Simulation summary

## scheelite ZrGeO4, -0.8% (100) biaxial strain
r2SCAN results
frequency of the lowest Γ-point optical mode (negative values denote imaginary frequencies): 170.4 cm^-1

## Cu4Si2S4TeSe (space group Cm, no. 8)
PBEsol+D3 results
enthalpy of formation: -0.41 eV/atom

## HfIrCuSn (space group I-4m2)
PET-OMAD-S (machine-learned potential) results
average volume per atom: 16.5 Å^3/atom

## Cr3Si-type Mo3Sn
r2SCAN results
electron-phonon coupling constant λ: 0.468
conduction-electron mean free path at 300 K: 5.712 nm

## Mg3BN3 (space group P4/mmm, no. 123), ε_[001] = -1.2%, uniaxial
PBEsol results
average volume per atom: 10.6 Å^3/atom
expt.: unstrained Mg3BN3 (P63/mmc): volume 12.46 Å³/atom (diffraction)

## iridium oxide IrO2 (space group P4_2/mnm, no. 136), ε_[001] = -3%, uniaxial
optB88-vdW results
average volume per atom: 10.9 Å^3/atom
expt.: unstrained IrO2 (P42/mnm): volume 10.68 Å³/atom (diffraction)

## L12 CrPd3 (space group Pm-3m)
SevenNet-0 (machine-learned potential) results
remark: not the ground state; without LO-TO splitting
ω_max(Γ): 175 cm^-1

## In2SbGaAlAs5 (space group Cm, no. 8)
PBEsol results
frequency of the lowest Γ-point optical mode (negative values denote imaginary frequencies): 40.75 cm^-1

## intermetallic VMoPtNi (space group Pmmm, no. 47)
SCAN results
enthalpy of formation: -0.41 eV/atom

## intermetallic PtNiCu2 (space group I4/mmm, no. 139)
EAM (force field) results
average volume per atom: 11.7 Å^3/atom

## CaAuAg (space group Imma)
PBEsol results
calculated bandgap: 0.00 eV

## TiMo6Ga (space group Amm2)
PET-OMat-S (machine-learned potential) results
enthalpy of formation: -0.07 eV/atom